Simulation summary

Within vdW-DF-cx, V<sub>3</sub>Mn<sub>3</sub>Ga<sub>2</sub>N<sub>2</sub> in P-4m2, #115 is found to have a magnetization M of 0.37 μB per atom.
TaFe<sub>6</sub>Si<sub>6</sub> in Cmmm, #65 was studied in DFT-PBEsol, where its magnetization M equals 0.00 μB per atom.
Within TPSS, InCrO3 in Pna21 (spins alternating (010) planes) is found to have a magnetization M of 0.00 μB per atom.
Fe2CoPd in R3m (on the lattice of Fe2CoNi) was studied in DFT-PBE, where its magnetization M equals 1.70 μB per atom.
Fe<sub>3</sub>PtSeTe<sub>3</sub> in P3m1, #156 was studied in DFT-PBEsol (remark: doubtful), where its magnetization M equals 0.56 μB per atom.
TiV2NbO8 in Cmmm was studied in DFT-PBEsol, where its magnetization M equals 0.25 μB per atom.
HfCo<sub>5</sub>NiGe<sub>6</sub> in Cmm2, #35 was studied in r2SCAN+rVV10 (remark: doubtful: the run may have ended in a false, metastable or unconverged electronic or spin state), where its magnetization M equals 0.32 μB per atom.
La<sub>2</sub>NiSnO<sub>6</sub> in P2<sub>1</sub>/c, #14 (ferromagnetically ordered) was studied in DFT-PBE, where its magnetization M equals 0.20 μB per atom.
Within r2SCAN+rVV10, Ti<sub>2</sub>CrCN<sub>2</sub> in P-3m1, #164 ((11-20) plane strained biaxially by -2.25%) is found to have a magnetization M of 0.39 μB per atom.
MnTe (manganese telluride) in P6<sub>3</sub>/mmc, #194 was studied in optB88-vdW (remark: doubtful: it relaxed to a cell whose proportions differ from the given one's by over 8%), where its magnetization M equals 2.11 μB per atom.
L10 iron platinum in P4/mmm, #123 ((001) plane strained biaxially by -1.6%) was studied in WC, where its magnetization M equals 1.57 μB per atom. Measurements on unstrained FePt (P4/mmm) find a net moment of 1.7 μB/atom.
L10 NiFe in P4/mmm, #123 was studied in RPBE, where its magnetization M equals 1.68 μB per atom. Measurements on Fe0.5Ni0.5 (alloy, Fm-3m) find a saturation moment per atom of 1.65 μB (magnetisation).
Within optB88-vdW, CrVS2Se2 in P3m1 is found to have a magnetization M of 0.15 μB per atom.
TaMn2 in P63/mmc (-3% biaxial strain in the (10-10) plane) was studied in DFT-PBEsol (remark: doubtful), where its magnetization M equals 0.00 μB per atom.
BaLa<sub>2</sub>Fe<sub>2</sub>O<sub>7</sub> in I4/mmm, #139 was studied in DFT (r2SCAN), where its magnetization M equals 0.00 μB per atom.
Mn<sub>3</sub>Co<sub>3</sub>Ga<sub>2</sub> in P-4m2, #115 was studied in DFT (LDA), where its magnetization M equals 1.20 μB per atom.